First-principles data

wolframite-type ScNbO4 in P2/c by DFT-LDA => computed minimum direct band gap 3.367 eV; vs lab value: band gap 4.8 eV (monoclinic wolframite-type, powder, UV-vis diffuse reflectance)